Calculations on Rb3PtH5 in P4/mbm with r2SCAN yield a band gap pressure coefficient of -79.5 meV/GPa, a calculated V(dE_g/dV) of 1.32 eV, a calculated derivative of the smallest direct gap with respect to ln V of 0.94 eV and a bulk modulus B of 16.6 GPa.
Calculations on CaCuP2O7 in P2_1/c, monoclinic with r2SCAN yield a band gap pressure coefficient of -0.8 meV/GPa, a calculated V(dE_g/dV) of 0.06 eV, a calculated derivative of the smallest direct gap with respect to ln V of -0.07 eV, a normalized volume derivative of the magnetic moment, (V/M)(dM/dV) of 0.01 and a bulk modulus B of 72.2 GPa.
Calculations on KGa3 in I-4m2, tetragonal with r2SCAN yield a band gap pressure coefficient of -26.4 meV/GPa, a calculated V(dE_g/dV) of 1.04 eV, a calculated derivative of the smallest direct gap with respect to ln V of 0.83 eV and a bulk modulus B of 39.3 GPa.
Calculations on Ca3ZnO4 in Cmmm, orthorhombic with r2SCAN yield a band gap pressure coefficient of 56.1 meV/GPa, a calculated V(dE_g/dV) of -7.10 eV, a calculated derivative of the smallest direct gap with respect to ln V of -7.84 eV and a bulk modulus B of 127 GPa.
With r2SCAN, we obtain for Ta4Co5Sb5 in I-4, tetragonal a band gap pressure coefficient of 5.1 meV/GPa, a calculated V(dE_g/dV) of -0.81 eV, a calculated derivative of the smallest direct gap with respect to ln V of -1.04 eV and a bulk modulus B of 160 GPa.
Calculations on Cu2Te2O5Br2 in P-4, tetragonal with r2SCAN yield a band gap pressure coefficient of -13.4 meV/GPa, a calculated V(dE_g/dV) of 0.38 eV, a calculated derivative of the smallest direct gap with respect to ln V of 0.08 eV, a normalized volume derivative of the magnetic moment, (V/M)(dM/dV) of 0.11 and a bulk modulus B of 28.3 GPa.
With r2SCAN, we obtain for La4Ga6O15 in Ima2, orthorhombic a band gap pressure coefficient of 46.9 meV/GPa, a calculated V(dE_g/dV) of -6.13 eV, a calculated derivative of the smallest direct gap with respect to ln V of -6.12 eV and a bulk modulus B of 131 GPa.
Calculations on Ba2Mn(OH)6 in P2_1/c, monoclinic with r2SCAN+U yield a band gap pressure coefficient of 78.9 meV/GPa, a calculated V(dE_g/dV) of -3.44 eV, a calculated derivative of the smallest direct gap with respect to ln V of -3.43 eV, a normalized volume derivative of the magnetic moment, (V/M)(dM/dV) of 0.01 and a bulk modulus B of 43.6 GPa.
Calculations on BaPd(IO3)4 in P1, triclinic with r2SCAN yield a band gap pressure coefficient of 12.8 meV/GPa, a calculated V(dE_g/dV) of -0.27 eV, a calculated derivative of the smallest direct gap with respect to ln V of -0.60 eV and a bulk modulus B of 21.0 GPa.
Calculations on MnTi2SbO8 in Cmmm, orthorhombic with r2SCAN+U yield a band gap pressure coefficient of -15.3 meV/GPa, a calculated V(dE_g/dV) of 3.05 eV, a calculated derivative of the smallest direct gap with respect to ln V of 2.99 eV, a normalized volume derivative of the magnetic moment, (V/M)(dM/dV) of 0.31 and a bulk modulus B of 199 GPa.
With r2SCAN+U, we obtain for CaFeF6 in P-1, triclinic a band gap pressure coefficient of 16.3 meV/GPa, a calculated V(dE_g/dV) of -0.23 eV, a calculated derivative of the smallest direct gap with respect to ln V of -0.41 eV, a normalized volume derivative of the magnetic moment, (V/M)(dM/dV) of 0.04 and a bulk modulus B of 14.3 GPa.
Calculations on barium nonahydridorhenate (BaReH9) in Cmcm, orthorhombic with r2SCAN yield a band gap pressure coefficient of -46.3 meV/GPa, a calculated V(dE_g/dV) of 1.52 eV, a calculated derivative of the smallest direct gap with respect to ln V of 1.52 eV and a bulk modulus B of 32.9 GPa. In the lab, BaReH9 (P63/mmc) shows a bulk modulus of 23.9 GPa (powder, X-ray diffraction in a diamond anvil cell to 33 GPa).